Crystal	Space group	Case	measured	Functional	Remark	Result
B2 AlCo	Pm-3m	-	-	DFT (LDA)	-	density of states within about 0.2 eV of the Fermi level 0.445 states/eV per atom
NbWTe3S	-	sheet	-	DFT-PBEsol	-	density of states within about 0.2 eV of the Fermi level 0.877 states/eV per atom
Ti3PtSi4	Pm	+0.75% biaxial strain in the (010) plane	-	DFT-PBE	-	density of states within about 0.2 eV of the Fermi level 0.643 states/eV per atom; energy relative to the unstrained cell 0.999 meV/atom; mean in-plane stress, positive in tension 1.561 GPa
intermetallic W2IrCu	Pmm2	-	-	DFT-PBEsol	-	density of states within about 0.2 eV of the Fermi level 0.667 states/eV per atom; mean Fermi velocity 3.931 10⁵ m/s
manganese iron nitride Mn2Fe2N	Cmmm	-	-	PW91	-	density of states within about 0.2 eV of the Fermi level 1.085 states/eV per atom; spin polarisation near the Fermi level 2.65 %; largest spin moment on one atom 2.205 μB
γ′-Ni3Al	Pm-3m	-	ordered moment = 0.075 μB (cubic Cu3Au type (L1_2), for Ni, magnetisation)	DFT (LDA)	-	density of states within about 0.2 eV of the Fermi level 0.938 states/eV per atom; mean Fermi velocity 2.321 10⁵ m/s; spin polarisation near the Fermi level -36.97 %; largest spin moment on one atom 0.211 μB
FeCr2S2Se2	C2/m	+0.8% (001) biaxial strain	-	DFT-PBE	-	density of states within about 0.2 eV of the Fermi level 0.536 states/eV per atom; spin polarisation near the Fermi level 84.84 %; largest spin moment on one atom 3.018 μB; energy relative to the unstrained cell 0.552 meV/atom; mean in-plane stress, positive in tension 0.952 GPa
Pt6GeSi2	P-62m	-	-	PW91	-	density of states within about 0.2 eV of the Fermi level 0.222 states/eV per atom
PtCu4	Immm	-	-	DFT (r2SCAN)	-	density of states within about 0.2 eV of the Fermi level 0.339 states/eV per atom
hafnium titanium nitride HfTi4N5	Immm	under +2.4% shear between [010] and [001]	-	DFT-PBEsol	-	density of states within about 0.2 eV of the Fermi level 0.408 states/eV per atom
intermetallic Ru3Ir	Imm2	+1.6% (100) biaxial strain, out-of-plane dimension fixed	-	r2SCAN+rVV10	-	density of states within about 0.2 eV of the Fermi level 0.804 states/eV per atom; mean Fermi velocity 5.997 10⁵ m/s
NiGe (nickel germanide)	Pnma	at the lattice parameters of NiSi	-	DFT-PBEsol	-	density of states within about 0.2 eV of the Fermi level 0.231 states/eV per atom
intermetallic CoNiCu	I4mm	-2% (100) biaxial strain	-	DFT-PBEsol	-	density of states within about 0.2 eV of the Fermi level 0.888 states/eV per atom; mean Fermi velocity 3.151 10⁵ m/s; spin polarisation near the Fermi level -64.67 %; largest spin moment on one atom 1.591 μB; mean in-plane stress, positive in tension -8.316 GPa
Y2PCl3	P4/mmm	+1.5% (100) biaxial strain	-	DFT-PBEsol	doubtful	density of states within about 0.2 eV of the Fermi level 0.242 states/eV per atom
lead iron oxide Pb2FeO3	Immm	-	-	DFT-PBEsol	-	density of states within about 0.2 eV of the Fermi level 0.441 states/eV per atom; spin polarisation near the Fermi level -62.88 %; largest spin moment on one atom 2.743 μB
ZnIn5	R32	-	-	DFT-PBE	-	density of states within about 0.2 eV of the Fermi level 0.455 states/eV per atom
Cr2PAs	P-6m2	-	-	DFT (LDA)	-	density of states within about 0.2 eV of the Fermi level 0.670 states/eV per atom; mean Fermi velocity 3.366 10⁵ m/s; spin polarisation near the Fermi level 25.98 %; largest spin moment on one atom 2.479 μB
Ti2HfCN2	Imm2	-	-	DFT-PBE	-	density of states within about 0.2 eV of the Fermi level 0.362 states/eV per atom
ZrTi3Si2Ge2	Pm	8 GPa	-	DFT-PBE	-	density of states within about 0.2 eV of the Fermi level 0.390 states/eV per atom
GeBi2Se2Te2	R-3m	-	-	rVV10	-	density of states within about 0.2 eV of the Fermi level 0.113 states/eV per atom
intermetallic Fe7Ni	Im-3m	+1.6% (111) biaxial strain	-	RPBE	-	density of states within about 0.2 eV of the Fermi level 0.790 states/eV per atom; spin polarisation near the Fermi level -41.16 %; largest spin moment on one atom 2.676 μB
intermetallic MoRu	P-6m2	-1% [11-20] uniaxial strain	-	DFT (LDA)	-	density of states within about 0.2 eV of the Fermi level 0.885 states/eV per atom; mean Fermi velocity 5.172 10⁵ m/s
Al4PSb3	Cmmm	-	-	DFT (LDA)	-	density of states within about 0.2 eV of the Fermi level 0.478 states/eV per atom
NaCuH2O2	P-4m2	-	-	DFT-PBE	doubtful	density of states within about 0.2 eV of the Fermi level 0.090 states/eV per atom
intermetallic NaHg2	Fd-3m	2.5 GPa	-	optB88-vdW	doubtful	density of states within about 0.2 eV of the Fermi level 0.317 states/eV per atom
hafnium zirconium nitride Hf2Zr2N3	R3m	-	-	optB88-vdW	-	density of states within about 0.2 eV of the Fermi level 0.633 states/eV per atom
CdGePAs	R3m	-3% [0001] uniaxial strain	-	DFT (LDA)	-	density of states within about 0.2 eV of the Fermi level 0.331 states/eV per atom
intermetallic Ag3Ni3Sn2	P4mm	-	-	AM05	-	density of states within about 0.2 eV of the Fermi level 0.611 states/eV per atom
tantalum tungsten nitride Ta2WN3	P-62m	-	-	DFT (r2SCAN)	-	density of states within about 0.2 eV of the Fermi level 0.444 states/eV per atom
strontium magnesium rhenium oxide Sr2MgReO6	Fm-3m	under +6.75% shear between [001] and [110]	-	DFT-PBEsol	-	density of states within about 0.2 eV of the Fermi level 0.368 states/eV per atom; spin polarisation near the Fermi level 68.52 %; largest spin moment on one atom 0.706 μB
CaCoNiAs2	I-4m2	+2% biaxial strain in the (110) plane	-	DFT-PBEsol	-	density of states within about 0.2 eV of the Fermi level 0.764 states/eV per atom; spin polarisation near the Fermi level -25.70 %; largest spin moment on one atom 0.616 μB; energy relative to the unstrained cell 3.548 meV/atom; mean in-plane stress, positive in tension 1.940 GPa
Hf4ZrC2N3	Imm2	-	-	RPBE	-	density of states within about 0.2 eV of the Fermi level 0.238 states/eV per atom